Within EAM (force field), Ni in Fm-3m is found to have a volume per atom of 10.9 Å³/atom. As measured, Ni (Fm-3m) has a volume of 10.94 Å³/atom (293 K, diffraction).